Simulation summary

| Crystal | Space group | Case | Functional | Remark | Result | measured |
|---|---|---|---|---|---|---|
| Pt2GeSi | Pmc21 | +1.5% uniaxial strain along [010] | LDA | - | volume 15.3 Å³ per atom | - |
| cadmium germanium arsenide | No. 39 | - | LDA | - | volume 24.5 Å³ per atom | - |
| barium oxide | No. 129 | lattice parameters set to PbO values | r2SCAN+rVV10 | - | lowest optical phonon at the zone centre (negative if imaginary) 120.8 cm⁻¹ | - |
| B2NP | No. 187 | - | PET-OMat-S+D3(BJ) (machine-learned potential) | - | lowest optical phonon at the zone centre (negative if imaginary) -220.7 cm⁻¹ | - |
| BiCl3 | Pm-3m | +2% biaxial strain in the (001) plane, other dimensions held | PBE | - | energy relative to the unstrained cell 8.510 meV/atom; mean in-plane stress, positive in tension 1.635 GPa | - |
| TaW3Se8 | Imm2 | - | rev-vdW-DF2 | - | volume 20.9 Å³ per atom | - |
| ScInAl2O6 | No. 146 | +2% biaxial strain parallel to (10-10), zero out-of-plane strain | PBEsol | - | mean in-plane stress, positive in tension 7.604 GPa | - |
| Al4As3Sb | No. 8 | - | PBEsol | doubtful | static dielectric constant 12.2 | - |
| CdZn7S6Te2 | P3m1 | - | HSE06@PBE | - | theoretical band gap 0.99 eV | - |
| antimony(III) telluride | No. 166 | - | LDA | - | shear modulus (Hill average) 29.99 GPa; Young's modulus (Hill average) 75.42 GPa; elastic constant C11 91.64 GPa; elastic constant C12 25.19 GPa; elastic constant C13 39.50 GPa; elastic constant C33 75.07 GPa | shear modulus = 18 GPa (polycrystal, 300 K, resonant ultrasound), Young's modulus = 45 GPa (polycrystal, 300 K, resonant ultrasound) |
| rock-salt barium selenide | - | (001) biaxial strain, ε = +0.8% | MACE-MPA-0 (machine-learned potential) | - | lowest optical phonon at the zone centre (negative if imaginary) 98.72 cm⁻¹ | - |
| BiPO5 | Cc | - | MACE-MPA-0 (machine-learned potential) | - | lowest optical phonon at the zone centre (negative if imaginary) 49.04 cm⁻¹ | - |
| wurtzite boron phosphide | - | +1% biaxial strain parallel to (0001), zero out-of-plane strain | GFN1-xTB (tight binding) | without LO-TO splitting | highest zone-center phonon frequency 774 cm⁻¹ | unstrained BP (zinc blende, F-43m): highest zone-centre phonon = 794 cm⁻¹ (300 K, Raman scattering) |
| MgRu6As2P2 | No. 38 | - | PET-MAD-S 1.6 (machine-learned potential) | - | bulk modulus 200 GPa | - |
| CsAg3O2 | P-3m1 | +0.8% biaxial strain in the (0001) plane | PBE | - | energy relative to the unstrained cell 0.334 meV/atom; mean in-plane stress, positive in tension 0.276 GPa | - |
| zinc-blende ZnS | F-43m | +0.75% biaxial strain in the (110) plane | HSE06@PBE | - | theoretical band gap 3.30 eV | unstrained ZnS (zinc blende, F-43m): band gap = 3.68 eV (direct, bulk) |